compound, space group, theory, result, measured
tetragonal Fe2B, I4/mcm, rev-vdW-DF2, lattice constant a 5.022 Å; lattice constant c 4.204 Å, "a = 5.11, c = 4.249 Å (CuAl2 type)"
1T-ZrS2, -, r2SCANh, lattice constant a 3.688 Å; lattice constant c 6.108 Å, "a = 3.661, c = 5.825 Å (CdI2 type)"
3C-SiC, F-43m, RPBE, lattice constant a 4.402 Å, a = 4.349 Å (β (cubic))
Mo5Ge3, P63/mcm, AM05, lattice constant a 7.366 Å; lattice constant c 5.075 Å, -
tetragonal KHF2, -, BLYP, lattice constant a 5.790 Å; lattice constant c 6.985 Å, "a = 5.681, c = 6.824 Å (tetragonal)"
cubic Ba2YbTaO6, No. 225, DFT-LDA, lattice constant a 8.284 Å, a = 8.39 Å (diffraction)
α-SnO, No. 129, r2SCAN+D4, lattice constant a 3.799 Å; lattice constant c 4.813 Å, a = 3.81 Å (tP4)
RbTi2(PO4)3, R-3c, MS2, lattice constant a 8.341 Å; lattice constant c 23.603 Å, "a = 8.29, c = 23.53 Å (295 K, diffraction)"
cubic Laves phase LaRu2, -, rVV10, lattice constant a 7.791 Å, "a = 7.704 Å (powder, 293 K, X-ray diffraction)"
hexagonal La5Ge3, No. 193, HSE06+D3, lattice constant a 8.883 Å; lattice constant c 6.750 Å, "a = 8.96, c = 6.8 Å (hexagonal)"
B2 ScIr, -, r2SCAN+D4, lattice constant a 3.201 Å, a = 3.205 Å (CsCl type)
tetragonal InAlP2, No. 122, HSE06 hybrid DFT, lattice constant a 5.684 Å; lattice constant c 11.312 Å, -
6H-Ba3ZnSb2O9, -, PBE0, lattice constant a 5.861 Å; lattice constant c 14.493 Å, "a = 5.857 Å (6-layer polytype, 295 K, powder X-ray diffraction)"
Sr2SnSe5, P21212, r2SCANh, lattice constant a 12.138 Å; lattice constant b 16.719 Å; lattice constant c 8.716 Å, "a = 12.028, b = 16.541, c = 8.611 Å (293 K, diffraction, on the paper's own axes)"
Li2SO4·H2O, P21, LAK, lattice constant a 5.417 Å; lattice constant b 4.803 Å; lattice constant c 8.081 Å; cell angle β 106.99 degrees, "a = 5.448, b = 4.834, c = 8.141 Å (single crystal, 90 K, single-crystal X-ray diffraction, on the paper's own axes)"
pyrochlore La2Hf2O7, Fd-3m, vdW-DF3-opt2, lattice constant a 10.760 Å, "a = 10.764 Å (pyrochlore, powder, calcined at 1300 °C, synchrotron XRD)"
cubic YNiSb, No. 216, PBE+D3, lattice constant a 6.283 Å, a = 6.312 Å (diffraction)
Nb3Se5Cl7, P21/m, DFT (PBEsol), lattice constant a 7.961 Å; lattice constant b 12.532 Å; lattice constant c 8.294 Å, -
PrAs, Fm-3m, revPBE+D3, lattice constant a 5.996 Å, a = 6.009 Å (NaCl type)
TmPO4, I41/amd, HSE06+D3, lattice constant a 6.762 Å; lattice constant c 5.919 Å, "a = 6.847, c = 5.994 Å (zircon)"
InNbO4, P2/c, DFT-LDA, lattice constant a 4.808 Å; lattice constant b 5.739 Å; lattice constant c 5.102 Å; cell angle β 90.91 degrees, "a = 4.843, b = 5.771, c = 5.149 Å (powder X-ray diffraction at ambient conditions, on the paper's own axes)"
hexagonal SrIn2As2, No. 194, revTPSS, lattice constant a 4.247 Å; lattice constant c 18.130 Å, "a = 4.222, c = 18.11 Å (hexagonal EuIn2P2 type, single crystal, 200 K, single-crystal X-ray diffraction)"
perovskite EuMnO3, -, vdW-DF2, lattice constant a 5.577 Å; lattice constant b 7.839 Å; lattice constant c 5.531 Å, "a = 5.866, b = 7.448, c = 5.34 Å (diffraction, on the paper's own axes)"
shandite-type Co3Sn2S2, -, HSEsol, lattice constant a 5.360 Å; lattice constant c 13.132 Å, a = 5.37 Å (rhombohedral)
MoSi2-type Hf2Cu, I4/mmm, DFT (PBE), lattice constant a 3.180 Å; lattice constant c 11.172 Å, "a = 3.17, c = 11.133 Å (X-ray powder diffraction)"
monoclinic Ti3O5(OH)2, No. 12, PBE0, lattice constant a 16.282 Å; lattice constant b 3.727 Å; lattice constant c 9.406 Å; cell angle β 99.66 degrees, -
monoclinic CuO, No. 15, HSE06+D3, lattice constant a 4.578 Å; lattice constant b 3.471 Å; lattice constant c 5.103 Å; cell angle β 98.48 degrees, "a = 4.684, b = 3.423, c = 5.129 Å (monoclinic tenorite, 300 K, X-ray diffraction, on the paper's own axes)"
hexagonal Laves phase YOs2, -, DFT (PBE), lattice constant a 5.316 Å; lattice constant c 8.878 Å, "a = 5.307, c = 8.786 Å (MgZn2 type (C14))"
stephanite (Ag5SbS4), -, optB86b-vdW, lattice constant a 7.825 Å; lattice constant b 12.313 Å; lattice constant c 8.530 Å, "a = 7.84, b = 12.47, c = 8.54 Å (diffraction, on the paper's own axes)"
rhodochrosite (MnCO3), -, AM05, lattice constant a 4.756 Å; lattice constant c 15.541 Å, "a = 4.768, c = 15.635 Å (rhodochrosite, single crystal, X-ray diffraction)"
orthorhombic Tl3PS4, No. 62, HSEsol, lattice constant a 8.768 Å; lattice constant b 10.758 Å; lattice constant c 8.985 Å, "a = 8.733, b = 10.849, c = 8.959 Å (diffraction, on the paper's own axes)"
karrooite (MgTi2O5), No. 63, optB86b-vdW, lattice constant a 3.737 Å; lattice constant b 9.749 Å; lattice constant c 10.043 Å, "a = 3.745, b = 9.728, c = 9.99 Å (diffraction, on the paper's own axes)"